Formula, Symmetry, Case, Method, Result, experiment
HgZn4SSe4, R3m, "biaxially strained by +1% in the (10-10) plane, cell otherwise fixed", HSE06, theoretical band gap 1.1 eV, -
BPO4, F-43m, -, MACE-MPA-0 (machine-learned potential), volume 13 Å³ per atom, BPO4 (P3121): volume = 9.48 Å³/atom (diffraction)
cubic MnZrF6, Fm-3m, +1% biaxial strain in the (001) plane, r2SCAN+rVV10, volume 18 Å³ per atom, -
Hf-W-Sn compound HfWSn, I4/mmm, -, PET-MAD-S 1.6 (machine-learned potential), lowest optical phonon at the zone centre (negative if imaginary) -31.90 cm⁻¹, -